DFT results

Within DFT (r2SCAN), CuSm2KSe4 (Cmcm) is found to have a ΔE_f of -1.77 eV per atom. Within DFT (r2SCAN), Sc3BCl3 (Pm-3m) is found to have a net magnetic moment μ of 0.00 μ_B/atom. Within r2SCAN, under hydrostatic pressure, stannite InMn2CuSe4 is found to have a bulk modulus K under hydrostatic loading of 56 GPa. LiPt2 (Fd-3m) (wavelength: 633, thickness: 10) was studied in PBEsol, for the best-conducting or the mean polarisation (remark: above a zero of ε1 at 1.17 eV that is too damped to count), where its first plasmon energy E_p (best-conducting or mean polarisation) equals 14.80 eV. Within DFT-PBEsol, Pd2MgLi (P4/mmm) is found to have an electrical resistivity at 300 K of 2.9 μΩ·cm. Within derived from G₀W₀@r2SCAN, TeSe5 (P2) (start: r²SCAN) is found to have a calculated abs(E_g(G0W0) − 0.8 eV) of 0.02 eV. In experiments on AgBiS2 (phase not stated), the formation enthalpy is -118.6 kJ/mol (298 K, EMF). Within hybrid DFT (HSE06), AgBiS2 (R-3m) is found to have a ΔE_f of -0.26 eV per atom. BaTeS2 (P-421m) was studied in r2SCAN+rVV10, where its D_calc equals 5.08 g/cm³, its ΔE vs. competing phases equals -13 meV per atom and its cohesive energy of the solid equals 4.03 eV per atom. Hf3SiO8 (Cm) was studied in DFT (r2SCAN), where its ΔE_f equals -3.57 eV per atom. Within hybrid DFT (HSE06), Ca6Ga7Nb3O24 (R-3c) is found to have a calculated bandgap energy of 4.22 eV. Experiment gives TaB (Cmcm) a volume of 11.21 Å³/atom (diffraction). TaB (I41/amd) was studied in DFT (r2SCAN), where its volume equals 11.2 Å3/atom. Be2ScB2C (I4/mmm) was studied in DFT (r2SCAN), where its net magnetic moment μ equals 0.00 μ_B/atom. C15b Ni4MgLa was studied in DFT (r2SCAN) (remark: the magnetic order is undecided), where its maximum on-site magnetic moment equals 0.24 μ_B, its magnetization equals 0.09 T, its absolute DOS spin polarization at E_F equals 59 % and its ferromagnetic stabilization energy relative to the lowest competing magnetic order equals 4 meV per magnetic atom. AuBaTeCl (P4/nmm) was studied in hybrid DFT (HSE06), where its calculated smallest direct band-gap energy E_g,dir equals 0.51 eV. Within DFT (r2SCAN), PtTl2Br4 (Cmmm) is found to have a principal component of the electric field gradient at the bromine nucleus of 38.14 10²¹ V/m², a Br quadrupolar asymmetry parameter η_Q of 0.12, a nuclear quadrupole resonance frequency of ⁷⁹Br of 142.7 MHz and a ⁷⁹Br NQCC of 284.7 MHz. Within DFT (r2SCAN), LaMgAs (P4/nmm) is found to have a volume of 27.2 Å3/atom. InTl2LiF6 (Fm-3m) was studied in hybrid DFT (HSE06), where its ε_∞ equals 2.85, its lowest optical phonon frequency at Γ equals 48 cm-1 and its highest phonon frequency at Γ with the non-analytical term correction equals 479 cm-1. Zr2PCl2 (R-3m) was studied in r2SCAN+rVV10, from the Fermi surface, where its average Drude plasma frequency equals 4.34 eV. Within DFT (r2SCAN), MoZrP (P-62m) (spin polarisation off) is found to have a calculated bandgap energy of 0.00 eV. Cs2SbCl6 (I41/amd) was studied in hybrid DFT (HSE06), where its calculated smallest direct band-gap energy E_g,dir equals 0.95 eV, its D_calc equals 3.18 g/cm³ and its ΔE vs. competing phases equals -8 meV per atom. Be4Li3Si4 (I4/mmm) was studied in DFT (r2SCAN), where its ΔE_f equals -0.01 eV per atom. Within an independent-particle absorption spectrum (r2SCAN+rVV10, shifted to HSE06's gap), Sn3I8Cl12 (C2) is found to have a Δn at 589 nm of 1.837, a refractive index at 589 nm of 2.96 and a calculated offset of the absorption edge above E_g of 0.57 eV. ZrVO7P (R-3) was studied in DFT (r2SCAN), where its D_calc equals 3.07 g/cm³, its ΔE vs. competing phases equals -4 meV per atom and its cohesive energy of the solid equals 6.24 eV per atom. Within r2SCAN+rVV10, In3ReP2 (P-6m2) is found to have a D_calc of 7.85 g/cm³, a ΔE vs. competing phases of 80 meV per atom, a cohesive energy of the solid of 4.02 eV per atom and a density of states at the Fermi energy of 0.30 per eV per atom.